Computed values

The (110) face of zinc-blende cadmium sulfide (6.2 Å film) was studied in SCAN, where its IP equals 6.13 eV. As measured, CdS (phase not stated) has an ionisation energy of 6.7 eV (single crystal, (110) face, 1x1 surface).

Within PBEsol, the (111) surface of Ag in Fm-3m (21.5 Å film) is found to have a calculated band-gap energy of 0.00 eV. When bulk Ag (Fm-3m) is measured, the band gap is 0 eV (a metal, no gap).

A neutral Ga-on-B antisite (Ga(B)) (site 2 of 2) in ordered Al0.5Ga0.5BP2 in P3m1, #156 (32-atom cell, from the pure elements) was studied in PBEsol, where its E_f equals -0.48 eV.

Within PBEsol, As at the Ge position (As(Ge)) (site 5 of 5) in ordered Si0.5Ge0.5 in Cm, #8 (1 in 15) is found to have a substitutional energy of 0.54 eV.

A neutral O interstitial in diamond cubic Si in Fd-3m (32-atom cell, from the pure elements) was studied in PBEsol, where its E_f equals -2.55 eV.

Within PBE, Zn at the Pt position (Zn(Pt)) in orthorhombic platinum silicide in Pnma, #62 (1 in 16) is found to have a substitutional energy of 2.15 eV.

Within HSE06@PBE, the (100) face of ordered Hf0.5Zr0.5O2 in I-4m2, #119 (4.0 Å film) is found to have an IP of 8.57 eV.

Within WC, the (110) surface of FeSb2 in Pnnm (8.6 Å film) (remark: doubtful) is found to have a calculated band-gap energy of 0.00 eV. In experiments on bulk FeSb2 (marcasite, Pnnm), the band gap is 0.03 eV (single crystal, electrical resistivity).

ordered Si2.5Ge0.5C2 in Cm, #8 was studied in r2SCAN+SOC, where its average DOS within approximately ±0.4 eV of the Fermi level equals 0.076 states/eV per atom.

Zn at the Ga position (Zn(Ga)) in Ga2S2Te in I4_1md, #109 (1 in 12) was studied in vdW-DF-C09, where its calculated largest E_g near the Fermi energy equals 1.981 eV and its calculated occupied-unoccupied gap equals 0.000 eV.

Within PBEsol, Se at the N position (Se(N)) (site 2 of 2) in β-silicon nitride (1 in 16) is found to have a substitutional energy of 6.43 eV.

Within r²SCAN, wurtzite GaSb in P63mc is found to have an a-axis length of 4.321 angstrom, a lattice parameter c of 7.129 angstrom, a ρ of 5.515 g/cm³, a mean nearest-neighbour distance of 2.652 angstrom and a minimum interatomic distance of 2.652 angstrom. As measured, GaSb (zincblende, F-43m) has a density of 5.62 g/cm³.

A neutral vacant S site (Va(S)) (site 1 of 3) in 9R-zinc sulfide (24-atom cell, S-rich) was studied in PBE, where its E_f equals 3.56 eV.

Within SevenNet-l3i5 (machine-learned potential), a neutral vacant Si site (Va(Si)) (site 2 of 2) in ordered Sn0.25Si0.75O2 in Cmmm, #65 (24-atom cell, from the pure elements) is found to have an E_f of 12.80 eV.

Within PBEsol, GaBAl2N4 in Pm, #6 is found to have a formation energy of -1.05 eV atom⁻¹.

Within LDA, the (11-20) face of TiSiC2 in P6_3mc, #186 (8.1 Å film) is found to have an IP of 4.59 eV.